DFT results

the RPA on formation and cohesion (on r2SCAN's orbitals) predicts that sodalite-type C4A3 has a RPA cohesive energy of 5.84 eV atom⁻¹ and a RPA formation energy of -3.34 eV atom⁻¹.

r2SCAN gives a (112)-oriented BaNi2Zn9 surface [I41/amd] (spin-paired calculation) a surface energy of 1.07 J m⁻².

the RPA on formation and cohesion (on r2SCAN's orbitals) gives B2 TiRu [Pm-3m] (remark: from hcp Ti) a RPA formation energy of -0.79 eV atom⁻¹. In the lab, it shows a formation enthalpy of -154 kJ/mol (by calorimetry).

r2SCAN+rVV10 predicts that defect chalcopyrite cadmium gallium telluride has a ΔE_f of -0.44 eV atom⁻¹.

HSE06 gives CuSSb [Pnma] a cell volume per atom of 22.9 A^3/atom.

G0W0 from HSE06 predicts that FeMg3O4 [C2/m] (start: HSE06) has a G0W0 quasiparticle band gap with an HSE06 starting point of 3.81 eV, a minimum direct quasiparticle gap within a single spin channel (G_0W_0, HSE06 starting point) of 4.01 eV, a spin splitting of the conduction band edge (HSE06+G0W0) of 0.00 eV and a splitting between majority- and minority-spin valence band edges in HSE06-based G0W0 of 0.00 eV.

r2SCAN predicts that Co13Pt3 [Amm2] has a cell volume per atom of 11.7 A^3/atom.

PBEsol gives AsRh4Zn3 [P4/mmm] a cell volume per atom of 13.2 A^3/atom.